Boltzmann equation in PET-MAD, on a structure that the potential relaxed and DFT didn't run on KMgAs in P4/nmm, #129, temperature: 300 finished: relative coherence contribution to the lattice thermal conductivity at 300 K (BTE, machine-learned potential) = 1.86 %, 4-phonon scattering normalised by total scattering for heat-transporting modes at 300 K (phonon Boltzmann equation, MLFF) = 13.4 %, MFP below which phonons contribute 50% of κ_lat at 300 K (ML potential, BTE) = 24.1 nm, BTE-calculated a-axis lattice thermal conductivity κ_L at T = 300 K using a machine learning potential (MLP) = 5.60 W/(m K), lattice thermal conductivity κ_b at 300 K from BTE calculations with an ML potential = 5.60 W/(m K), c-axis phonon thermal conductivity κ_ph at T = 300 K (Boltzmann transport equation, MLFF) = 1.81 W/(m K)
r2SCAN run on CsNa2Be6(BO3)5 in C2 finished: static dielectric constant ε_0 = 6
r2SCAN run on ZnGa2SiAs4 in I-4, #82 finished: calculated band gap = 1.0 eV
HSE06 run on InAl(BO3)2 in R-3, #148 finished: calculated band gap = 6.0 eV
r²SCAN+rVV10 run on NaBiSe2 in Fd-3m, #227 finished: magnetization M = 0.0 Bohr magnetons per atom
r²SCAN+rVV10 run on Cs3LiF4 in R-3c, #167 finished: K_0 = 29 GPa
r2SCAN run on Co3Pd2O9 in P-1, #2 finished: volume = 9 Å³ per atom
r²SCAN+rVV10 run on SrCa3Sb4S8F4 in P1, #1 finished: volume = 21 Å³ per atom
r²SCAN+D4 run on HfSi2As2S2 in P-3m1, #164 finished: formation enthalpy = -0.8 eV atom⁻¹
HSE06+D3 run on SiSe2 in Ibam, #72 finished: calculated band gap = 2.5 eV; vs measured: SiSe2 (phase not stated): band gap 2.4 eV
optB86b-vdW run on BaGa4 in I4/mmm, #139 finished: theoretical density = 6.15 g/cc, energy relative to competing phases = -129 meV/atom, electronic density of states at the Fermi level N(E_F) = 0.27 per eV per atom
r2SCAN run on Sc2MgC4 in P2/m, #10 finished: formation enthalpy = -0.2 eV atom⁻¹
r2SCAN run on NaPb2LaSnSe5 in Cm, #8 finished: formation enthalpy = -1.2 eV atom⁻¹
rev-vdW-DF2 run on TiSnS4 in P2/m finished: volume = 21 Å³ per atom
r²SCAN+rVV10 run on PdP2 in C2/c, #15 finished: magnetization M = 0.0 Bohr magnetons per atom
r2SCAN run on MnSn2Sb3Te2 in R-3m, #166 finished: mean interband contribution to Im ε between 800 and 2500 nm = 55.1, average 700–1350 nm optical absorption per particle volume for a small spherical nanoparticle in water = 2.2 μm² per μm³, average 400–700 nm optical absorption per particle volume for a small spherical nanoparticle in water = 7.0 μm² per μm³
r²SCAN+rVV10 run on KHgCl3 in Pnma, #62 finished: K_0 = 21 GPa
r²SCAN+rVV10 run on TlBiSe2 in P4/mmm, #123 finished: magnetization M = 0.0 Bohr magnetons per atom
strained cells' levels (r²SCAN, without spin-orbit coupling) run on RaLa2ZnTe5 in I4/mcm, #140, temperature: 900, bands: hse06, carriers: electrons, doping: 19 finished: electron DP constant = 2.0 eV
r²SCAN+rVV10 run on Cu4Se3S in P3m1, #156 finished: width of the transparency window above the lowest plasmon = 0.00 eV, width of the photon-energy interval showing hyperbolic behaviour = 0.00 eV, CIELAB chroma = 47, CIELAB L* = 72, CIE a* = 21, yellowness (b*) = 42
PBEsol run on beta-MoB in Cmcm finished: K_0 = 329 GPa; vs measured: MoB (I41/amd): bulk modulus 311 GPa (powder, angle-dispersive X-ray diffraction in a diamond anvil cell)
linear response in r²SCAN run on NaNb2CO2 in P63/mmc, spin-orbit: if heavy finished: λ_ep = 0.74
AMSET without the carriers' screening of phonons (r²SCAN's bands fitted to HSE06's, with spin-orbit coupling) run on CdZn7Se8 in F-43m finished: fraction of electron scattering due to polar phonons in the pure crystal at 900 K = 96 %, n-type power factor anisotropy at 900 K (AMSET, best-axis peak over worst-axis value at the same doping) = 1.0, (S²σ)_max along the best-performing axis (n-type, T = 900 K, AMSET) = 5.0 μW/(cm K²), electrical conductivity at an electron concentration of 10¹⁹ cm⁻³ and 900 K (AMSET) = 119 S/cm, electron drift mobility μ computed using AMSET at a carrier density of 10¹⁹ cm⁻³ and 900 K = 74 cm²/(V s)
r2SCAN run on ScSbO4 in Pmmm finished: magnetization M = 0.0 Bohr magnetons per atom
a model fitted to full electron-phonon transport (PBEsol, on bands fitted to HSE06's, with spin-orbit coupling) run on 2H-SiC in P6_3mc, #186, carriers: both finished: optimised power factor S²σ for hole doping (directional mean, model calibrated on full matrix elements) = 41 μW/(cm K²)
r2SCAN run on La4TiV4O15 in C2/c, #15 finished: magnetization M = 0.0 Bohr magnetons per atom
phonons at Γ and the response to a field (r²SCAN) run on Ag2PdO3 in C2/m, #12 finished: ε_static as supplied to AMSET = 17.1, effective phonon energy for polar optical scattering = 25 meV
HSE06 run on ZnInGaSnO6 in R3, #146 finished: magnetization M = 0.0 Bohr magnetons per atom
r2SCAN run on Y3N2 in Pnma finished: theoretical density = 5.35 g/cc, energy relative to competing phases = 42 meV/atom, cohesive energy = 5.91 eV atom⁻¹, electronic density of states at the Fermi level N(E_F) = 0.32 per eV per atom
HSE06 run on CuAu2O4 in I41/a finished: calculated band gap = 2.2 eV
r²SCAN+DMFT at 600 K run on La2Ir2O7 in Fd-3m, double counting: following, bands: r2scan, kelvin: 600 (remark: with mostly assumed scattering) finished: electronic thermal conductivity κ_e in the paramagnetic state at 600 K from DMFT = 2.9 W/(m K)
Boltzmann equation in PET-OMat, on a structure that the potential relaxed and DFT didn't run on FeInAlP3O12 in R3c, #161, temperature: 300 finished: average lattice thermal conductivity at 300 K from the Boltzmann transport equation with a machine-learned potential = 3.52 W/(m K), highest principal lattice thermal conductivity at 300 K from the Peierls–Boltzmann equation with a machine-learned force field = 3.82 W/(m K), smallest principal value of the MLIP-based BTE lattice thermal conductivity tensor at 300 K = 3.37 W/(m K), κ_ph anisotropy ratio (max/min, 300 K, MLFF + BTE) = 1.13, average lattice thermal conductivity without isotope scattering at 300 K from the Boltzmann transport equation with a machine-learned interatomic potential = 3.52 W/(m K), MLIP-predicted mean relative line width of the phonon modes at 300 K from the Peierls-Boltzmann equation = 2.28 %